O$_{4}$SiSn [No. 3] by AM05 => mean electron mass 0.49 electron masses
Al$_{5}$Ga$_{3}$N$_{8}$ [No. 156], ordered, space group P3m1, 25% unlike pairs by GGA-PBE (remark: doubtful: it includes the strain energy of another functional's geometry) => energy of formation -1.17 eV per atom
ZrSi5N8 [I-4], +1.6% uniaxial strain along [100] by HSE06@PBE => theoretical band gap 4.34 eV
CaHfO$_{6}$PbSn [No. 216] by vdW-DF-C09 => energy of formation -2.52 eV per atom
CoFe$_{2}$Mn [No. 160] by BLYP (remark: doubtful: it includes the strain energy of another functional's geometry) => energy of formation 0.12 eV per atom
Se$_{5}$V$_{2}$ [No. 139], 1.5 GPa by GGA-PBE => theoretical band gap 0.00 eV
Ca$_{3}$Mn$_{2}$O$_{8}$ [No. 166] by PBEsol+U => mean electron mass 1.53 electron masses
platinum digermanide [No. 139] by PET-OMAD-S (machine-learned potential) => energy of formation -0.02 eV per atom
IrSi$_{2}$Ti [No. 11] by GGA-PBE => density of states within about 0.2 eV of the Fermi level 0.528 states/eV per atom
Nb$_{3}$S$_{8}$Ta [No. 10], under biaxial strain of -1% in the (001) plane by PBE+D3(BJ) => volume 18.6 Å³ per atom
BaO$_{6}$SnZr$_{2}$ [No. 25] by MACE-MPA-0 (machine-learned potential) => bulk modulus 132 GPa
LiPSe$_{4}$Zn [No. 82], fixed LiZnPS$_{4}$ cell by PET-MAD-S 1.6 (machine-learned potential) (remark: without LO-TO splitting) => top optical phonon 456 cm⁻¹
N$_{5}$Sc$_{4}$Y [No. 166] by MACE-MPA-0 (machine-learned potential) => bulk modulus 181 GPa
Ge$_{2}$S$_{5}$SbSc [No. 156] by rev-vdW-DF2 => mean electron mass 0.77 electron masses
RuFe [Cm] by r²SCAN (remark: doubtful: it includes the strain energy of another functional's geometry) => energy of formation 0.50 eV per atom
MnP-type ZrTe [Pnma] by revTPSS => volume 24.1 Å³ per atom [experimental value: volume = 24.20 Å³/atom (293 K, diffraction)]
MoS$_{8}$W$_{3}$ [No. 187] by HSE => theoretical smallest direct gap 1.957 eV [experimental value: Mo0.25W0.75S2 (alloy, P63/mmc): optical gap = 1.9 eV (1 layer, reflectance contrast at room temperature)]
InO$_{3}$Sc [No. 161], under biaxial strain of -1% in the (10$\bar{1}$0) plane by GGA-PBEsol => lattice constant c 14.27 Å, density 5.743 g/cm³, mean distance to the nearest neighbour 2.062 Å, shortest distance from In to its first shell of neighbours 2.113 Å, longest distance from In to its first shell of neighbours 2.277 Å, strain normal to the (10-10) plane 0.951 %
CCsNTe [No. 62] by GGA-PBEsol => density 3.968 g/cm³, mean distance to the nearest neighbour 1.888 Å, lattice constant a 8.370 Å, lattice constant b 6.584 Å, lattice constant c 8.704 Å, mean distance from the Te site to its first shell of neighbours 2.016 Å
ZrGa2 [Fddd] by LDA (remark: doubtful: it includes the strain energy of another functional's geometry) => energy of formation -0.35 eV per atom
Pt2Pd2GeSi3 [Pm], -4.5% biaxial strain in the (001) plane by PET-OMAD-S (machine-learned potential) => volume 14.5 Å³ per atom
As$_{3}$BGa$_{2}$ [No. 44], under biaxial strain of -2% in the (010) plane by LDA => theoretical band gap 0.29 eV
GeSi [No. 51], -0.8% axial strain in the [001] direction by HSE => theoretical smallest direct gap 1.151 eV
Sn3Ge4Te7 [C2/m], +3% biaxial strain in the (010) plane by r²SCAN => longest distance from Ge to its first shell of neighbours 3.483 Å, strain normal to the (010) plane -1.331 %
BaSrTi2O6 [Amm2], +1.2% shear strain between [010] and [001] by GGA-PBE => mean electron mass 0.77 electron masses
Co$_{3}$Ni$_{2}$Si$_{10}$ [No. 12], -2% axial strain in the [001] direction by GGA-PBE => density of states within about 0.4 eV of the Fermi level 0.228 states/eV per atom, energy relative to the unstrained cell 4.519 meV/atom, uniaxial stress, positive in tension -5.562 GPa
CaO$_{6}$PbTi$_{2}$ [No. 25] by GGA-PBEsol (remark: doubtful) => mean electron mass 0.81 electron masses
ZrHfO4 [P21] by r²SCAN => density 7.964 g/cm³, mean distance to the nearest neighbour 2.078 Å, lattice constant a 5.123 Å, lattice constant b 5.194 Å, lattice constant c 5.300 Å, β of the conventional cell 99.41 °
MgBi2TiO6 [R-3], +3% biaxial strain in the (0001) plane by B3LYP => theoretical band gap 4.22 eV
C$_{2}$Hf$_{4}$N$_{3}$Zr [No. 44], under biaxial strain of +1.5% in the (001) plane by RPBE => density of states within about 0.2 eV of the Fermi level 0.242 states/eV per atom
PbGeO2 [Cm] by vdW-DF-cx => theoretical band gap 1.31 eV
As$_{2}$O$_{6}$Sr [No. 162], fixed CaAs$_{2}$O$_{6}$ cell by r²SCAN => mean electron mass 0.48 electron masses